Simulation summary

With PET-OMAD-S (machine-learned potential), we obtain for BaHgSb₂Sr (space group P3m1, no. 156) a bulk modulus B of 34 GPa.
Calculations on ordered AlP₀.₅As₀.₅ (space group P3m1, no. 156) (-3% isotropic strain within the (112̄0) plane) with GGA-PBEsol yield a volume per atom of 20.9 A^3/atom.
With GGA-PBEsol, we obtain for BaHfO₉Si₃ (space group P6̄c2, no. 188) (+0.8% isotropic strain within the (0001) plane) a directional harmonic mean hole mass ⟨1/mh*⟩⁻¹ of 2.834 m_0, a strain energy of 0.784 meV atom⁻¹ and an average in-plane stress (tensile positive) of 1.343 GPa.
With GGA-PBE, we obtain for CGeSiSn (space group R3m, no. 160) a computed energy gap of 0.00 eV.
When LaTiO3 (Pm-3m) at ambient pressure is measured, the volume is 12.05 Å³/atom (diffraction). Calculations on LaTiO3 (space group P-3m1) (at 2.5 GPa) with SevenNet-0 (machine-learned potential) yield a volume per atom of 12.9 A^3/atom.
With GGA-PBEsol, we obtain for NiPtRu₂ (space group P4mm, no. 99) (-1.2% isotropic strain within the (001) plane) a density of states within about 0.2 eV of the Fermi energy of 1.192 states/eV per atom, an average vF of 3.796 10⁵ m/s, a strain energy of 5.926 meV atom⁻¹ and an average in-plane stress (tensile positive) of -6.170 GPa.
Calculations on Ca2TiSiO6 (space group P4/mmm) with GGA-PBE yield a me* of 1.00 m_0.
As measured, unstrained ZnS (phase not stated) has a hole mass of 0.59 m_e. With GGA-PBEsol, we obtain for 4H-zinc sulfide (ε_biax = +1.6% in the (101̄0) plane, all other strains zero) a directional harmonic mean hole mass ⟨1/mh*⟩⁻¹ of 0.404 m_0, a strain energy of 4.516 meV atom⁻¹ and an average in-plane stress (tensile positive) of 2.697 GPa.
With MACE-MPA-0 (machine-learned potential), we obtain for Hf4Cr2BN (space group P-3m1) a formation enthalpy of -0.27 eV atom⁻¹.
Calculations on CoCuSi₂ (space group Pmn2₁, no. 31) (-0.75% isotropic strain within the (100) plane) with GGA-PBE yield a cell length a of 3.449 Å, a unit cell dimension b of 5.134 Å, a cell parameter along the c axis of 5.619 Å, a volumetric mass density of 5.962 g/cm³, a mean NN distance of 2.288 Å and a shortest Cu nearest-neighbour distance of 2.274 Å.
Calculations on HfNbO4 (space group I-4m2) with SevenNet-l3i5 (machine-learned potential) yield a softest optical mode frequency at q = 0 (negative if unstable) of 101.0 cm^-1.
With GGA-PBE, we obtain for AgGdPt₂Zn₂ (space group Imm2, no. 44) (+1.2% isotropic strain within the (001) plane) a magnetic moment of 1.18 Bohr magnetons per atom.
With GGA-PBE, we obtain for Hf2Zr3N5 (space group R-3m) (+1% uniaxial strain along [010], other dimensions held) a density of states within about 0.2 eV of the Fermi energy of 0.329 states/eV per atom, a strain energy of 1.631 meV atom⁻¹ and a σ_uniaxial (tensile > 0) of 4.450 GPa.
With GGA-PBE, we obtain for La₂O₆VZn (space group P4/mmm, no. 123) a magnetic moment of 0.09 Bohr magnetons per atom.
With GGA-PBEsol, we obtain for Br₃Cs₂I₃Pb₂ (space group Cmmm, no. 65) (+1.5% isotropic strain within the (010) plane) a directional harmonic mean hole mass ⟨1/mh*⟩⁻¹ of 0.161 m_0, a strain energy of 2.938 meV atom⁻¹ and an average in-plane stress (tensile positive) of 0.672 GPa.
With GGA-PBE, we obtain for ordered Hf₀.₅Ti₀.₅Se₂ (space group P4̄m2, no. 115) a volumetric mass density of 6.579 g/cm³, a mean NN distance of 2.628 Å, a cell length a of 4.544 Å, a cell parameter along the c axis of 6.628 Å and a mean bond length between the Se site and its 2 nearest neighbours of 2.628 Å.
With GGA-PBE, we obtain for Mg2CdPb (space group Pmm2) (-3% biaxial strain in the (100) plane) a volume per atom of 24.3 A^3/atom.
Calculations on Al4TeSe2S (space group P3m1) with PBE+D3(BJ) yield a bulk modulus B of 30 GPa.
With HSE06@PBE, we obtain for Al2InGaO6 (space group R3) (at 2 GPa) a computed lowest direct band-gap energy E_dir of 5.174 eV.
Calculations on ordered AlSe₀.₅S₀.₅ (space group P6̄m2, no. 187) with PBE+D3(BJ) yield a volumetric mass density of 2.991 g/cm³, a mean NN distance of 2.382 Å, a cell length a of 3.637 Å, a cell parameter along the c axis of 15.99 Å and a mean bond length between the Al site and its 4 nearest neighbours of 2.428 Å.
Calculations on MoPtS4 (space group C2/m) with GFN1-xTB (tight binding) (remark: doubtful: it relaxed to a cell whose proportions differ from the given one's by over 8%) yield a density of states within about 0.2 eV of the Fermi energy of 0.645 states/eV per atom.
In experiments on Hg3S2Cl2 (I213), the volume is 25.52 Å³/atom (diffraction). With PET-OMAD-S (machine-learned potential), we obtain for corderoite (Hg3S2Cl2) (space group I213) a volume per atom of 25.6 A^3/atom.
Calculations on Al₂NP (space group P6̄m2, no. 187) with PBE+D4 yield a computed energy gap of 0.39 eV.
In experiments on SrBiS2F (P4/nmm), the volume is 22.98 Å³/atom (300 K, diffraction). Calculations on SrBiS2F (space group P4/nmm) with PET-MAD-S 1.6+D3(BJ) (machine-learned potential) yield a volume per atom of 22.6 A^3/atom.
Calculations on AlInO₄Zn (space group R3m, no. 160) (+1% isotropic strain within the (0001) plane) with GGA-PBE yield a strain perpendicular to the (0001) plane of -0.872 %.
With MACE-MPA-0 (machine-learned potential), we obtain for GeInNi₂ (space group Fm3̄m, no. 225) a formation enthalpy of -0.03 eV atom⁻¹.
Experimentally, AgNO2 (Imm2) has a formation enthalpy of -45 kJ/mol (orthorhombic, 298 K). With PBEsol+D3(BJ), we obtain for AgNO₂ (silver nitrite) (space group Imm2, no. 44) (remark: doubtful: it includes the strain energy of another functional's geometry) a formation enthalpy of -0.14 eV atom⁻¹.
Calculations on AgCdNaSe₄Sn (space group C2, no. 5) (external pressure of 2 GPa) with r²SCAN yield a me* of 0.19 m_0.
With r²SCAN, we obtain for YScO₃ (yttrium scandate) (space group P3m1, no. 156) a computed lowest direct band-gap energy E_dir of 4.389 eV.
When unstrained TiO2 (P42/mnm) is measured, the volume is 10.39 Å³/atom (diffraction). Calculations on rutile TiO2 (space group P42/mnm) (-0.75% biaxial strain in the (001) plane) with GGA-PBE yield a volume per atom of 10.5 A^3/atom.
Calculations on a two-dimensional crystal of GeO₃Ti with PBEsol+U (remark: doubtful) yield an ionization potential of 5.69 eV.
Calculations on ordered MgS₀.₈₇₅Se₀.₁₂₅ (space group P3m1, no. 156) with GGA-PBE yield a me* of 0.26 m_0.